## InGaAl2O6 (space group R3, rhombohedral), -1.5% axial strain in the [11-20] direction
SevenNet-0+D3(BJ) (machine-learned potential) results
mean atomic volume: 9.7 Å3/atom

## Pr2CN2O2 (space group P-3m1)
PBEsol results
remark: doubtful: the cell may not be fully relaxed
mean atomic volume: 15.0 Å3/atom

## LiInF4 (space group R-3m, rhombohedral), pressure: 2.5 GPa
AM05 results
mean atomic volume: 11.4 Å3/atom
experiment: LiInF4 (Pbcn) at ambient pressure: volume = 11.54 Å³/atom (diffraction)

## V6GeSi (space group Pm-3, cubic)
AM05 results
mean atomic volume: 12.8 Å3/atom